trigonal SrGe₂Te₃ (P3̄m1) by PET-OMAD-S (machine-learned potential) => volume 29.3 Å³/atom
orthorhombic TaCoSi (Cmcm) by PBEsol => volume 13.0 Å³/atom
orthorhombic TaRuIrCu (Pmmm) by SCAN+rVV10 => volume 13.8 Å³/atom
Pt2AgGa (P4/mmm) by SevenNet-l3i5 (machine-learned potential) => volume 15.8 Å³/atom
hexagonal aluminum antimonide (P6₃/mmc), +2% isotropic strain within the (0001) plane by MACE-MPA-0 (machine-learned potential) => volume 23.9 Å³/atom [lab value: unstrained AlSb (F-43m): volume 28.86 Å³/atom (diffraction)]
orthorhombic MgSb₂ (Immm) by HSE06 => volume 25.8 Å³/atom
tetragonal YZrZnCd (I4/mmm) by vdW-DF-cx => volume 21.4 Å³/atom
BaCaH2N2 (I41md) by TPSS => volume 14.8 Å³/atom
Li2MgCdAs2 (P-4m2) by SCAN => volume 20.0 Å³/atom
rhombohedral ZnSb₂Se (R3m) by PBEsol+D3 => volume 27.1 Å³/atom
CuHg2InSe4 (I-42m) by BLYP+D3(BJ) => volume 27.4 Å³/atom
monoclinic SrHfP₂O₈ (C2/m) by MACE-MPA-0 (machine-learned potential) => volume 14.5 Å³/atom
rhombohedral platinum (R3̄m) by r2SCAN => volume 15.4 Å³/atom [lab value: Pt (Fm-3m): volume 15.08 Å³/atom (diffraction)]
Na4Se3S (P3m1) by HSE06 => volume 24.8 Å³/atom
rhombohedral ordered Lu₂Si₀.₅Ge₁.₅O₇ (R3̄m) by PBEsol => volume 10.5 Å³/atom
orthorhombic ordered In₀.₂₅Ga₀.₅Al₀.₂₅As (Pmm2), +0.8% isotropic strain within the (100) plane by r2SCAN+D3(BJ)-ATM => volume 24.1 Å³/atom
rhombohedral ordered Zn₀.₇₅Cd₀.₂₅ (R3̄m) by GAM (remark: doubtful: it relaxed to a cell whose proportions differ from the given one's by over 8%) => volume 18.0 Å³/atom
tetragonal ordered SnSe₀.₈Te₀.₂ (I4/mmm) by PET-MAD-S 1.6 (machine-learned potential) => volume 28.5 Å³/atom
Bi2OS2 (P4/nmm), +3% biaxial strain in the (110) plane by HSE06+D3 => volume 22.6 Å³/atom
monoclinic ordered BaIn₀.₅Al₁.₅ (Cm) by PET-OMat-S (machine-learned potential) => volume 29.0 Å³/atom
hexagonal NiSn (P6₃/mmc), uniaxial strain ε = -1.5% along [0001] by HSEsol => volume 16.3 Å³/atom [lab value: unstrained NiSn (P63/mmc): volume 18.18 Å³/atom (diffraction)]
trigonal Sn₃Bi₂Se₆ (P3̄1m) by r2SCAN+rVV10 => volume 29.1 Å³/atom
tetragonal La₂NiO₂ (I4/mmm) by r2SCAN => volume 20.3 Å³/atom
MgSn5 (P-62m) by optB88-vdW => volume 28.8 Å³/atom
β-gallium(III) oxide, -3% isotropic strain within the (001) plane by PBEsol => volume 10.2 Å³/atom [lab value: unstrained Ga2O3 (C2/m): volume 10.44 Å³/atom (273 K, diffraction)]
orthorhombic MoGeSi (Fdd2) by r2SCAN => volume 14.2 Å³/atom
Ge3Sn11 (R3m) by GFN1-xTB (tight binding) => volume 31.6 Å³/atom
tetragonal ordered Cs₀.₅K₀.₅MgSb₀.₂₅As₀.₇₅ (I4mm) by r2SCAN => volume 30.9 Å³/atom
rhombohedral hafnium diselenide (R3̄m) by PET-OMAD-S+D3(BJ) (machine-learned potential) => volume 23.1 Å³/atom
M'-yttrium tantalate, -1.5% isotropic strain within the (010) plane by CHGNet 0.3.0 (machine-learned potential) => volume 12.6 Å³/atom [lab value: unstrained YTaO4 (P2/c): volume 12.21 Å³/atom (diffraction)]
SbNS2F6 (C2/m), at 3 GPa by rVV10 => volume 14.7 Å³/atom
Cs2Ag2HfSe2S2 (C2) by PBEsol => volume 29.2 Å³/atom